{"formula": "Fe2P-type Pt2Ge", "sg": "P-62m", "xc": "r²SCAN", "shear modulus [GPa]": 36, "Young's modulus [GPa]": 101}
{"formula": "CaZrN2", "sg": "R-3m", "xc": "r2SCANh", "remark": "without LO-TO splitting", "top optical phonon [cm⁻¹]": 625}
{"formula": "Al3Os", "sg": "P42/mnm", "xc": "r²SCAN", "shear modulus [GPa]": 81, "Young's modulus [GPa]": 203}
{"formula": "Cd6O8Pt(100) surface", "sg": "Fm-3m", "xc": "r²SCAN", "surface energy [J/m²]": 0.9}
{"formula": "AlO5SrTa", "sg": "C2/c", "xc": "r²SCAN", "lattice thermal conductivity in its best direction at 300 K by the Boltzmann equation in r2SCAN [W/(m K)]": 5.92}
{"formula": "La2O5Sr2", "sg": "C2/c", "xc": "HSE06", "theoretical least direct gap [eV]": 4.61}
{"formula": "B2BiO6Sc", "sg": "R-3", "xc": "r2SCAN+rVV10", "lattice thermal conductivity in its best direction at 300 K by the Boltzmann equation in r2SCAN [W/(m K)]": 5.26}
{"formula": "KLaO6SrW", "sg": "P42/nnm", "xc": "HSE06", "theoretical band gap [eV]": 4.0}
{"formula": "double perovskite La2O6RhZn", "xc": "r2SCAN with the gap of HSE06, with independent particles", "film's extinction coefficient k at 248 nm": 0.61, "film's refractive index n at 248 nm": 2.94}
{"formula": "Sc2Ni2In", "sg": "P4/mbm", "xc": "PBEsol", "logarithmic mean energy of the phonons that couple [meV]": 16.2, "product of λ and the phonons' mean square energy [meV²]": 103}
{"formula": "Al2Ca3N4", "sg": "C2/c", "xc": "r²SCAN", "volume [Å³ per atom]": 13, "experimental value": "volume 13.42 Å³/atom (293 K, diffraction)"}
{"formula": "strontium peroxide (SrO2)", "sg": "I4/mmm", "xc": "r²SCAN", "net moment [μB per atom]": 0.0}
{"formula": "Pt2Tm5", "sg": "C2/c", "xc": "r2SCAN+rVV10", "bulk modulus [GPa]": 74}
{"formula": "GaGeO3", "sg": "P-31m", "xc": "r²SCAN", "lattice thermal conductivity along a at 600 K by the Boltzmann equation in r2SCAN [W/(m K)]": 13.09, "lattice thermal conductivity along b at 600 K by the Boltzmann equation in r2SCAN [W/(m K)]": 13.09, "lattice thermal conductivity along c at 600 K by the Boltzmann equation in r2SCAN [W/(m K)]": 8.73, "free path beyond which half of the heat is carried at 600 K by the Boltzmann equation in r2SCAN [nm]": 73.8, "mean lattice thermal conductivity with one isotope of each element at 600 K by the Boltzmann equation in r2SCAN [W/(m K)]": 11.74, "share of the heat-carrying phonons' scattering that is by four-phonon collisions at 600 K by the Boltzmann equation in r2SCAN [%]": 6.0}
{"formula": "CuSb3Sn2", "sg": "Cc", "xc": "r2SCAN+rVV10", "width of the hyperbolic range of photon energy [eV]": 0.00, "chroma C*": 2, "lightness L*": 72, "redness a*": -1, "yellowness b*": -1, "share of sunlight that a flat surface absorbs [%]": 54}
{"formula": "Ca5Ag2Bi", "sg": "I4/mcm", "xc": "r²SCAN", "theoretical band gap [eV]": 0.0}
{"formula": "fcc indium", "case": "spin-orbit: if heavy", "xc": "anisotropic Eliashberg theory in r2SCAN", "superconducting temperature by anisotropic Eliashberg theory in r2SCAN, with any correction for spin-orbit coupling [K]": 5.8}
{"formula": "Cu3Fe4NdO12", "sg": "Im-3", "xc": "r2SCAN+U", "remark": "4f levels left out", "theoretical least direct gap [eV]": 1.00}
{"formula": "SrMg2Au", "sg": "Cmcm", "xc": "Meep, on r2SCAN", "contrast of the mask's dense lines [%]": 95.7, "mask's difference in best focus between two pitches [nm]": 16.0}
{"formula": "baddeleyite (zirconia)", "xc": "r2SCANh", "net moment [μB per atom]": 0.0}
{"formula": "Ba2(CN2)Br2", "sg": "C2/m", "xc": "rev-vdW-DF2", "net moment [μB per atom]": 0.0}
{"formula": "AlSiCN", "sg": "Pmn21", "xc": "DD-r2SCANH", "theoretical band gap [eV]": 4.7}
{"formula": "Co2Fe2Ge(11-20) surface", "sg": "R-3m", "xc": "r²SCAN", "surface energy [J/m²]": 2.0}
{"formula": "V2SnC MAX phase", "sg": "P63/mmc", "case": "wavelength: 555, thickness: 200", "xc": "PBEsol, for the best-conducting or the mean polarisation", "remark": "above a zero of ε1 at 1.53 eV that is too damped to count", "energy of the lowest plasmon for the best-conducting or the mean polarisation [eV]": 16.96}
{"formula": "BaHP", "sg": "R3m", "xc": "HSE06+D3", "highest vibration at Γ, without the longitudinal shift, in HSE06 [cm⁻¹]": 2223, "scattering efficiency of the strongest Raman line above 50 cm⁻¹ in HSE06 [10⁻⁹ per cm and steradian]": 1912.3, "share of the strongest Raman line in the spectrum's area, in HSE06 [%]": 76, "scattering efficiency of all the Raman lines above 50 cm⁻¹, longitudinal ones aside, in HSE06 [10⁻⁹ per cm and steradian]": 2523.4, "frequency of the strongest Raman line in HSE06 [cm⁻¹]": 2223}
{"formula": "Cs4FeMo3O12", "sg": "Cc", "xc": "r2SCAN+U", "bulk modulus [GPa]": 28}
{"formula": "Gd3GaS6", "sg": "Cmc21", "xc": "r²SCAN", "shear modulus [GPa]": 31, "Young's modulus [GPa]": 81}
{"formula": "Cu2Rh3Sb", "sg": "P-62m", "xc": "r²SCAN", "energy of formation [eV per atom]": -0.1}
{"formula": "alpha-arsenic telluride", "xc": "r2SCAN+rVV10", "shear modulus [GPa]": 18, "Young's modulus [GPa]": 45}
{"formula": "O9Sr4Ta2", "sg": "P-3c1", "case": "temperature: 300, mass of: Sr, mass: 24.3", "xc": "Boltzmann equation in r2SCAN, with Sr's mass set to 24.3", "share of the lattice thermal conductivity that is tunnelling between modes at 300 K by the Boltzmann equation in r2SCAN, with one element's mass changed [%]": 25.81, "share of the heat-carrying phonons' scattering that is by four-phonon collisions at 300 K by the Boltzmann equation in r2SCAN, with one element's mass changed [%]": 6.3, "free path beyond which half of the heat is carried at 300 K by the Boltzmann equation in r2SCAN, with one element's mass changed [nm]": 9.1, "lattice thermal conductivity along a at 300 K by the Boltzmann equation in r2SCAN, with one element's mass changed [W/(m K)]": 2.61, "lattice thermal conductivity along b at 300 K by the Boltzmann equation in r2SCAN, with one element's mass changed [W/(m K)]": 2.61, "lattice thermal conductivity along c at 300 K by the Boltzmann equation in r2SCAN, with one element's mass changed [W/(m K)]": 2.89}
{"formula": "barium tritelluride (BaTe3)", "sg": "P-421m", "case": "gap: HSE06, wavelength: 589, thickness: 500", "xc": "r2SCAN with spin-orbit coupling, by independent particles and with the shift to HSE06's gap, where absorption reaches 1 per μm", "remark": "by direct transitions alone, 0.25 eV above the indirect gap", "photon energy at which absorption reaches 1 per μm with spin-orbit coupling [eV]": 1.65}
{"formula": "rubidium tetraperoxotantalate (Rb3Ta(O2)4)", "sg": "I-42m", "xc": "r²SCAN", "density [g/cm³]": 4.67, "energy above competing phases [meV/atom]": 97, "cohesive energy [eV/atom]": 4.31}